| formula | symmetry | case | method | remark | theoretical electronic band gap [eV] | measured |
|---|---|---|---|---|---|---|
| zircon-type yttrium orthoarsenate | No. 141 | - | PBEsol | - | 4.0 | - |
| zinc-blende InAs | F-43m | on the r2SCAN+rVV10 structure | HSE06 | - | 0.4 | band gap = 0.36 eV |
| BiTeCl (bismuth tellurium chloride) | No. 186 | - | r²SCAN, corrected for spin-orbit coupling | - | 0.7 | band gap = 0.77 eV (an absorption edge that doping may raise slightly, at 5 K, by infrared transmission, on thin flakes) |
| Sr(NO3)2 (strontium dinitrate) | No. 205 | - | PBEsol | - | 3.9 | - |
| B4C (tetraboron carbide) | No. 8 | - | HSE06+D3 | - | 3.8 | B4C (icosahedral, R-3m): band gap = 2.0 eV |
| RTA (RTA) | - | - | PBE0 | - | 5.8 | - |
| Cs2CuNbSe4 | No. 70 | r2SCAN+rVV10 optimized structure | CAM-B3LYP | - | 5.2 | - |
| antifluorite dimagnesium plumbide | - | - | PBEsol | - | 0.0 | - |
| tolbachite (copper dichloride) | - | - | B3LYP | it relaxed far from the starting structure | 3.1 | - |
| Cs3Nb2AsSe11 | Cc | on the r2SCAN+rVV10 structure | an optimally tuned hybrid with spin-orbit coupling | - | 2.3 | - |
| Ba2B6O9(OH)4 | P21 | on the r2SCAN structure | HSE06 | - | 7.2 | - |
| Na2CdGe2Se6 | No. 9 | - | vdW-DF2 | - | 0.9 | - |
| beta-AgI | P63mc | on the r2SCAN+rVV10 structure | r²SCAN0 | - | 3.5 | band gap = 2.8 eV |
| NbI5 (niobium(V) iodide) | No. 2 | r2SCAN+rVV10 optimized structure | HSE06 | - | 1.3 | NbI5 (phase not stated): band gap = 1.0 eV |
| hashemite (barium chromate(VI)) | - | using the r²SCAN-relaxed structure | HISS | - | 5.0 | band gap = 2.63 eV |
| paramelaconite (Cu4O3) | - | - | r²SCANh | - | 1.9 | Cu4O3 (I41/amd): band gap = 1.5 eV (film, optical absorption) |
| Tl3AsSe3 (thallium arsenic selenide) | No. 160 | r2SCAN+rVV10 optimized structure | CAM-B3LYP | - | 3.4 | band gap = 1.3 eV |
| CsTbCdSe3 | No. 63 | r2SCAN+rVV10 optimized structure | an optimally tuned hybrid | 4f levels left out | 3.8 | band gap = 2.67 eV (single crystal, (010) face) |
| calcite-type VBO3 | R-3c | - | MS2 | - | 1.0 | - |
| LiOH (anhydrous lithium hydroxide) | No. 129 | - | HSE06+D3 | - | 6.3 | - |
| Tl4Ta2S11 | P-1 | on the r2SCAN+rVV10 structure | G0W0@r²SCAN | - | 2.4 | - |
| rock-salt samarium(II) telluride | No. 225 | 4f electrons treated as valence | HSE06 | - | 0.4 | band gap = 0.63 eV |
| rock-salt CaO | Fm-3m | on the r2SCAN structure | HISS | - | 6.2 | band gap = 7.0 eV (NaCl type, approximate value) |
| pyrite-type ruthenium(IV) sulfide | No. 205 | using the r²SCAN-relaxed structure | CAM-B3LYP | - | 4.7 | band gap = 1.22 eV (single crystal, optical absorption) |